DFT results

1. MoSi<sub>4</sub>W, film with its surfaces parallel to the (100) planes, t<sub>film</sub> ≈ 8 Å, surface ∥ parent {001}_tet, As replacing the outermost Si: DFT-r2SCAN density of states within about 0.2 eV of the Fermi level 0.706 states/eV per atom
2. Pt<sub>5</sub>Y in P6/mmm, #191: DFT (LDA) density of states within about 0.4 eV of the Fermi level 0.664 states/eV per atom
3. AsBeLi, film with its surfaces parallel to the (100) planes, film thickness ~9 Å, plane indexed on the ordered lattice, Ag replacing the outermost Li atoms: DFT-PBE ionization potential 4.47 eV
4. C<sub>3</sub>HfNbTa in P3m1, #156, point defect Ti<sub>Nb</sub>, 1/4 substitution: WC (remark: doubtful: it includes the strain energy of another functional's geometry) substitution energy -0.78 eV
5. Hf<sub>2</sub>N<sub>5</sub>TiZr<sub>2</sub> in R-3m, #166: PET-MAD-S 1.6 (machine-learned potential) shear modulus (Hill average) 137.0 GPa, Young's modulus (Hill average) 339.6 GPa, elastic constant C11 385.8 GPa, elastic constant C12 112.5 GPa, elastic constant C13 150.0 GPa, elastic constant C33 361.1 GPa
6. AgBiK<sub>2</sub> in Cmcm, #63: DFT-PBE calculated widest gap near the Fermi level 0.692 eV, calculated gap between filled and empty levels 0.692 eV
7. (100) AsTa surface in I4<sub>1</sub>md, #109, d<sub>slab</sub> = 6.9 Å: DFT-PBE electron affinity 4.77 eV
8. (010) AsIn<sub>3</sub>PSb surface in Imm2, #44, d<sub>slab</sub> = 4.4 Å: HSE03 ionization potential 5.06 eV
9. In5Al2GaP3Sb5 in Pm: DFT-PBEsol formation energy -0.11 eV/atom
10. RuCoNi in P21/m, (010) surface, 3.8 Å film: DFT-PBEsol density of states within about 0.2 eV of the Fermi level 1.759 states/eV per atom, spin polarisation near the Fermi level -12.08 %, largest spin moment on one atom 1.468 μB
11. (0001) MoW<sub>4</sub> surface in R-3m, #166, d<sub>slab</sub> = 13.6 Å: DFT-r2SCAN calculated band gap 0.00 eV
12. calcite-type CCdO<sub>3</sub>: DFT-PBE volume 12.1 Å³/atom [experiment: volume 11.39 Å³/atom (diffraction)]
13. C<sub>4</sub>HfSi<sub>2</sub>Ti in P3m1, #156: MACE-MPA-0+D3(BJ) (machine-learned potential) lowest optical phonon at the zone centre (negative if imaginary) 26.37 cm⁻¹
14. MoGeSi in I4mm, (100) surface, 6.6 Å film: optB88-vdW work function 4.77 eV
15. cubic perovskite BaO<sub>3</sub>Zr, neutral point defect V<sub>Zr</sub>, 40-atom host supercell: DFT-PBE (remark: doubtful: the moment doesn't fit the electron count, so bands are partly filled on this k-mesh) net spin moment of the cell 3.333 μB, largest spin moment on one atom 0.431 μB
16. GaAl4P4As in R3m: DFT-PBEsol transverse speed of sound in a polycrystal 3.898 km/s, elastic Debye temperature 469.2 K